DFT results

HSE06 gives CeRu4Sb12 [Im-3, No. 204] a volume per atom of 23.4 A^3/atom.
HSE06 gives ε-Cu3Sn [Cmcm, No. 63] an a-axis lattice constant of 5.397 Å, a b-axis length of 48.746 Å and a unit cell dimension c of 4.371 Å. In the lab, Cu3Sn (Cmcm) shows a = 5.521, b = 47.781, c = 4.334 Å (293 K, diffraction, on the paper's own axes).
rev-vdW-DF2 gives calcium magnesium metasilicate diopside a heat of formation of -3.09 eV atom⁻¹. Experiment gives CaMgSi2O6 (C2/c) a formation enthalpy of -3210.8 kJ/mol (diopside, 298.15 K).
r2SCAN+rVV10 predicts that Ba2B10O17 [P-1] has a cohesive energy of 6.80 eV atom⁻¹.
PBEsol gives rock-salt silver bromide a heat of formation of -0.27 eV atom⁻¹. In the lab, AgBr (Fm-3m) shows a formation enthalpy of -100.37 kJ/mol (298 K).
PBEsol predicts that HoFeO3 [Pnma] has a heat of formation of -2.51 eV atom⁻¹. As measured, it has a formation enthalpy of -1364 kJ/mol, or -2.828 eV/atom (298.15 K, solid-state electrochemical cells and DSC).
SCAN predicts that UB2 [P6/mmm] has a volume per atom of 10.7 A^3/atom. Experiment gives UB2 (P6/mmm) a volume of 11.28 Å³/atom (diffraction).
r2SCAN with independent particles and r2SCAN's gap, at 589 nm predicts that ReO3-type scandium fluoride (on the r2SCAN structure) has an optical index n of 1.48 and a birefringence δ of 0.000. In the lab, it shows a refractive index of 1.401 (at 589 nm, only one index listed).